Simulation summary

zinc-blende NbN (F-43m) / DFT-PBE / volume: 13.6 Å³ per atom [lab value: NbN (Fm-3m): volume 10.50 Å³/atom (diffraction)]
BiRuO3 (Pm-3m) / PET-OMat-S (machine-learned potential) / volume: 12.6 Å³ per atom
WTiO<sub>4</sub> (P2<sub>1</sub>/c), +2% strain applied along the [100] axis / PET-OMat-S (machine-learned potential) / volume: 11.6 Å³ per atom
Sn3Si (P-4m2), +0.8% uniaxial strain along [110] / DFT-PBEsol / volume: 30.8 Å³ per atom
BaSr<sub>2</sub>Ti<sub>3</sub>O<sub>9</sub> (P4/mmm) / MACE-MPA-0+D3(BJ) (machine-learned potential) / volume: 12.3 Å³ per atom
ordered CuCl<sub>0.5</sub>Br<sub>0.5</sub> (Amm2) / AM05 / volume: 17.5 Å³ per atom
HfNiSi (F-43m), (001) biaxial strain, ε = -0.75% / PET-OMat-S (machine-learned potential) / volume: 15.8 Å³ per atom
ordered Ta<sub>0.5</sub>Nb<sub>0.5</sub>Co<sub>2</sub> (F-43m), spin-paired calculation / DFT-PBEsol / volume: 12.2 Å³ per atom
InGa3O6 (Cm), +4.5% biaxial strain in the (010) plane / MACE-MPA-0 (machine-learned potential) / volume: 12.7 Å³ per atom
Cs<sub>2</sub>TlBiBr<sub>6</sub> (Fm-3m) / DFT-PBE / volume: 44.2 Å³ per atom
rock-salt InN (Fm-3m) / DFT-r2SCAN / volume: 12.7 Å³ per atom [lab value: InN (P63mc): volume 15.39 Å³/atom (diffraction)]
ordered GaP<sub>0.5</sub>As<sub>0.5</sub> (Pmc2<sub>1</sub>) / MACE-MPA-0 (machine-learned potential) / volume: 22.3 Å³ per atom
RuIrCu<sub>6</sub>Al<sub>8</sub> (Cmmm), -0.5% strain applied along the [100] axis / revPBE / volume: 13.7 Å³ per atom
ordered Sn<sub>0.1</sub>Si<sub>0.9</sub> (Cm) / PET-OMat-S (machine-learned potential) / volume: 21.7 Å³ per atom
NiTa<sub>2</sub> (Fm-3m), +0.8% strain applied along the [001] axis / DFT-PBEsol / volume: 17.0 Å³ per atom [lab value: unstrained NiTa2 (I4/mcm): volume 15.55 Å³/atom (diffraction)]
scheelite-type SrMoO<sub>4</sub> (I4<sub>1</sub>/a), +1% strain applied along the [001] axis / PET-MAD-S 1.6 (machine-learned potential) / volume: 14.7 Å³ per atom [lab value: unstrained SrMoO4 (I41/a): volume 14.55 Å³/atom (diffraction)]
CsInHf2O6 (P4/mmm) / DFT-PBE / volume: 14.3 Å³ per atom
ordered SnS<sub>1.25</sub>Se<sub>0.75</sub> (Cm), -2.4% strain applied along the [010] axis / PET-OMat-S (machine-learned potential) / volume: 25.2 Å³ per atom
ordered PbS<sub>0.4</sub>Se<sub>0.6</sub> (R-3m), +1.5% strain applied along the [11-20] axis / DFT-PBE / volume: 29.0 Å³ per atom
ordered CdS<sub>0.75</sub>Se<sub>0.25</sub> (Amm2), +3% strain applied along the [010] axis / AM05 / volume: 25.7 Å³ per atom
ordered In<sub>0.5</sub>Al<sub>0.5</sub>Bi (R-3m), -1.5% strain applied along the [0001] axis / PET-OMAD-S (machine-learned potential) / volume: 27.6 Å³ per atom
fluorite-type SnO<sub>2</sub> / PET-OMat-S (machine-learned potential) / volume: 11.4 Å³ per atom [lab value: SnO2 (P42/mnm): volume 11.91 Å³/atom (diffraction)]
Hf<sub>2</sub>NbTiO<sub>8</sub> (P-42m), (001) biaxial strain, ε = -0.75% / SevenNet-0 (machine-learned potential) / volume: 10.8 Å³ per atom
C (Fd-3m) / PET-MAD-S 1.6 (machine-learned potential) / volume: 5.6 Å³ per atom [lab value: volume 5.67 Å³/atom (323 K, diffraction)]